First-principles data

Calculations on trigonal As<sub>2</sub>Cd<sub>2</sub>Sr (P-3m1) (+2% uniaxial strain along [1-100]) with PET-MAD-S 1.6 (machine-learned potential) (remark: without LO-TO splitting) yield a highest optical phonon frequency at Γ of 159 cm⁻¹.

Calculations on rock-salt chromium nitride (Fm-3m) with PBE (remark: not the ground state; without LO-TO splitting) yield a highest optical phonon frequency at Γ of 220 cm⁻¹. When CrN (Fm-3m) is measured, the highest zone-centre phonon is 403 cm⁻¹ (film, 300 K, far-infrared ellipsometry).

With PBEsol, we obtain for monoclinic ordered Sn<sub>0.25</sub>Si<sub>0.5</sub>Ge<sub>0.25</sub>O<sub>2</sub> (C2) (+3.6% uniaxial strain along [010], other dimensions held) (remark: without LO-TO splitting) a highest optical phonon frequency at Γ of 1073 cm⁻¹.

Calculations on Ta3Mo3ZnGe (R3) with PET-OMAD-S (machine-learned potential) (remark: without LO-TO splitting) yield a highest optical phonon frequency at Γ of 252 cm⁻¹.

With Stillinger-Weber (force field), we obtain for a sheet of WS2 (remark: without LO-TO splitting) a highest optical phonon frequency at Γ of 486 cm⁻¹.

With MACE-MPA-0 (machine-learned potential), we obtain for orthorhombic Hf<sub>2</sub>NbSi<sub>8</sub>Ti<sub>5</sub> (Pmm2) (remark: without LO-TO splitting) a highest optical phonon frequency at Γ of 369 cm⁻¹.

With LDA, we obtain for tetragonal mercuric bromide (P4<sub>2</sub>/nmc) (-3% biaxial strain in the (001) plane, other dimensions held) (remark: without LO-TO splitting) a highest optical phonon frequency at Γ of 185 cm⁻¹.

Calculations on B1 silver chloride with PBE (remark: without LO-TO splitting) yield a highest optical phonon frequency at Γ of 93 cm⁻¹. As measured, it has a highest zone-centre phonon of 105 cm⁻¹ (290 K, far-infrared reflection).

Calculations on cubic CaO<sub>6</sub>SnTi<sub>2</sub> (Fm-3m) with PBEsol (remark: without LO-TO splitting) yield a highest optical phonon frequency at Γ of 850 cm⁻¹.

With PBE, we obtain for orthorhombic B<sub>3</sub>N<sub>2</sub>P (Imm2) (remark: without LO-TO splitting) a highest optical phonon frequency at Γ of 984 cm⁻¹.

Calculations on tetragonal ordered Mg<sub>0.5</sub>Zn<sub>0.5</sub>O (P4/mmm) (+1.5% biaxial strain in the (001) plane) with LDA+U (remark: without LO-TO splitting) yield a highest optical phonon frequency at Γ of 539 cm⁻¹.

With LAK, we obtain for a sheet of germanium monosulfide (+2% biaxial strain in its plane) (remark: doubtful: it relaxed to a cell whose proportions differ from the given one's by over 8%; without LO-TO splitting) a highest optical phonon frequency at Γ of 364 cm⁻¹.